With DFT-r2SCAN, we obtain for the (110) surface of Ti5In4Al (P4/mmm) a work function Φ of 4.03 eV.
With DFT-r2SCAN, we obtain for the (211) surface of anti-rutile Ti2N a work function Φ of 3.36 eV.
With DFT-r2SCAN, we obtain for the (110) surface of Ni2VAl (Fm-3m) (no spin) a work function Φ of 4.62 eV.
Calculations on the (110) surface of Fe3Si (Fm-3m) with DFT-r2SCAN yield a work function Φ of 4.73 eV.
With DFT-r2SCAN, we obtain for the (100) surface of Sr (Fm-3m) a work function Φ of 2.55 eV. In experiments on Sr (Fm-3m), the work function is 2.59 eV (experimental value quoted from Michaelson's 1977 compilation).
With DFT-r2SCAN, we obtain for the (130) surface of orthorhombic yttrium scandium sulfide YSc2S4 (Cmcm) a work function Φ of 3.02 eV.
Calculations on the (510) surface of Hf5O2 (C2/c) with DFT-r2SCAN yield a work function Φ of 3.85 eV.
With DFT-r2SCAN, we obtain for the (0001) surface of hexagonal lithium zinc silicide Li2ZnSi (P63/mmc) a work function Φ of 2.23 eV.
Calculations on the (130) surface of orthorhombic hafnium gallium carbide Hf4GaC2 (Cmcm) with DFT-r2SCAN yield a work function Φ of 3.93 eV.
With DFT-r2SCAN, we obtain for the (12-33) surface of trigonal intermetallic Nb3W2Mo4 (P-3m1) a work function Φ of 3.94 eV.
With DFT-r2SCAN, we obtain for the (11-21) surface of hexagonal intermetallic MoCo3 (P-6m2) a work function Φ of 4.07 eV.
With DFT-r2SCAN, we obtain for the (102) surface of tetragonal intermetallic Sc2PdAl (P4/mmm) a work function Φ of 3.77 eV.
With DFT-r2SCAN, we obtain for the (132) surface of orthorhombic scandium nickel germanide Sc9Ni5Ge8 (Immm) (ISPIN = 1) a work function Φ of 3.96 eV.
With DFT-r2SCAN, we obtain for the (0001) surface of trigonal Sb3Te2 (P-3m1) a work function Φ of 4.34 eV.
Calculations on the (112) surface of tetragonal titanium aluminum antimonide Ti5AlSb2 (I4/mcm) with DFT-r2SCAN yield a work function Φ of 3.77 eV.
With DFT-r2SCAN, we obtain for the (110) surface of Y12Ni6Pb (Im-3) a work function Φ of 3.50 eV.
Calculations on the (01-12) surface of InTiN2 (R-3m) with DFT-PBEsol yield a work function Φ of 3.66 eV.
With DFT-r2SCAN, we obtain for the (021) surface of ScTe5 (Cmcm) a work function Φ of 5.30 eV.
With DFT-r2SCAN, we obtain for the (0001) surface of hexagonal cobalt nitride Co3N (P6322) a work function Φ of 5.21 eV.
Calculations on the (100) surface of cubic Ni21Ge2B6 (Fm-3m) with DFT-r2SCAN yield a work function Φ of 5.04 eV.
With DFT-r2SCAN, we obtain for the (001) surface of monoclinic niobium selenide Nb2Se (C2/m) a work function Φ of 3.60 eV.
Calculations on the (111) surface of B19 WIr (Pmma) with DFT-r2SCAN yield a work function Φ of 4.94 eV.
Calculations on the (113) surface of Sc2NiIn8 (P4/mmm) (no spin) with DFT-r2SCAN yield a work function Φ of 4.17 eV.
Calculations on the (201) surface of cubic tantalum germanide TaGe (P213) with DFT-PBEsol yield a work function Φ of 4.38 eV.
Calculations on the (11-1) surface of monoclinic lead rhodium telluride PbRhTe (P21/c) with DFT-r2SCAN yield a work function Φ of 4.44 eV.
With DFT-r2SCAN, we obtain for the (112) surface of tetragonal intermetallic AcHg6 (P4/mmm) a work function Φ of 3.56 eV.
With DFT-r2SCAN, we obtain for the (103) surface of CuAl2-type Mn2B a work function Φ of 4.51 eV.
With r2SCAN+rVV10, we obtain for the (130) surface of Hf4ZnN2 (Cmcm) a work function Φ of 3.82 eV.
Calculations on the (111) surface of cubic rubidium boride RbB6 (Pm-3m) with DFT-r2SCAN yield a work function Φ of 3.72 eV.
Calculations on the (01-15) surface of rhombohedral intermetallic Nb4Ru (R-3m) with DFT-r2SCAN yield a work function Φ of 4.42 eV.
Calculations on the (0001) surface of Zr2Te3 (P-31c) with DFT-r2SCAN yield a work function Φ of 3.49 eV.
Calculations on the (130) surface of orthorhombic scandium mercury sulfide Sc4HgS2 (Cmcm) with DFT-r2SCAN yield a work function Φ of 3.42 eV.